Mg2(PO4)(OH)·3H2O (P21/c): theory against experiment

Volume
- experiment: 8.60 Å³/atom (293 K, diffraction)
- calculated, DFT-r2SCAN: 8.51 Å³/atom